First-principles data

crystal & symmetry & functional & remark & result & measured \\
\hline
HfSnSi2O8 & I-4m2, tetragonal & MACE-MPA-0 (machine-learned potential) & - & volume 11 Å³/atom & - \\
Pt4GeSi3 & Pm, monoclinic & GGA-PBE & doubtful: it includes the strain energy of another functional's geometry & formation energy -0.6 eV/atom & - \\
YScAlN3 & P3m1 & LDA & without LO-TO splitting & highest zone-center phonon frequency 672 cm-1 & - \\
demicheleite-(I) (BiSI) & - & PET-OMAD-S+D3(BJ) (machine-learned potential) & - & volume 27 Å³/atom & volume = 29.62 Å³/atom (diffraction) \\